First-principles data

Calculations on Nd2BeO4 (space group P21/c) with HSE (remark: 4f levels left out) yield a calculated minimum vertical gap between the valence and conduction bands of 5.64 eV. With r2SCANh, we obtain for LaPtSb (space group F-43m) a calculated minimum vertical gap between the valence and conduction bands of 0.81 eV, a theoretical density of 9.52 g/cc and an energy relative to competing phases of 43 meV/atom. With HSE06+D3, we obtain for PbS2Sn (space group Pmc21) a calculated minimum vertical gap between the valence and conduction bands of 1.45 eV, a theoretical density of 6.75 g/cc and an energy relative to competing phases of -3 meV/atom. When PbS2Sn (teallite, Pnma) is measured, the density is 6.567 g/cm³ (calculated from X-ray cell). Calculations on As2BrGa2H (space group R3m) with HSE yield a calculated minimum vertical gap between the valence and conduction bands of 1.85 eV and a calculated electronic band gap Eg with SOC included of 1.72 eV. Calculations on Al3GaN4 (space group Cm) with HSE yield a calculated minimum vertical gap between the valence and conduction bands of 4.89 eV. In experiments on Al0.75Ga0.25N (alloy, wurtzite, P63mc), the band gap is 5.25 eV (film, 300 K, deep-UV photoluminescence). With HSE, we obtain for O3PbSr (space group R-3) a calculated minimum vertical gap between the valence and conduction bands of 3.09 eV, a theoretical density of 7.22 g/cc and an energy relative to competing phases of 12 meV/atom. Experiment gives O3PbSr (Pnma) a band gap of 1.76 eV (optical). Experiment gives O3PbSr (orthorhombic distorted perovskite, Pnma) a density of 7.79 g/cm³. With HSE, we obtain for In2MgP4Si (space group I-42m) a calculated minimum vertical gap between the valence and conduction bands of 2.44 eV and a calculated electronic band gap Eg with SOC included of 2.36 eV. With HSE, we obtain for AlLaO5Sr2 (space group P21/c) a calculated minimum vertical gap between the valence and conduction bands of 5.76 eV, a theoretical density of 5.28 g/cc and an energy relative to competing phases of 14 meV/atom. Calculations on NbO6Ta2Y (space group Cm) with HSE yield a calculated minimum vertical gap between the valence and conduction bands of 0.68 eV and a calculated electronic band gap Eg with SOC included of 0.62 eV. With r²SCAN, we obtain for Al2B8Cl3NaO18Sr4 (space group P42nm) a calculated minimum vertical gap between the valence and conduction bands of 4.84 eV. Calculations on Cl2Li2Se2Sn (space group P-3m1) with r²SCAN yield a calculated minimum vertical gap between the valence and conduction bands of 1.38 eV. With HSE, we obtain for Cu2In2SeS3 (space group C2) a calculated minimum vertical gap between the valence and conduction bands of 1.18 eV, a calculated electronic band gap Eg with SOC included of 1.17 eV, a theoretical density of 4.94 g/cc and an energy relative to competing phases of 4 meV/atom. Experimentally, CuInSe0.5S1.5 (alloy, I-42d) has a band gap of 1.33 eV (film, 295 K, optical transmission). With r2SCAN+U, we obtain for FeOsO4 (space group I41md) a calculated minimum vertical gap between the valence and conduction bands of 0.24 eV and a calculated electronic band gap Eg with SOC included of 0.08 eV. With HSE, we obtain for Ge3Mg2O8 (space group C2/m) a calculated minimum vertical gap between the valence and conduction bands of 5.60 eV and a calculated electronic band gap Eg with SOC included of 5.32 eV. With HSE, we obtain for ZnCoS2 (space group I-42d) a calculated minimum vertical gap between the valence and conduction bands of 3.34 eV. Calculations on CuO4Pd3 (space group Pnnm) with HSE yield a calculated minimum vertical gap between the valence and conduction bands of 1.82 eV and a calculated electronic band gap Eg with SOC included of 1.77 eV.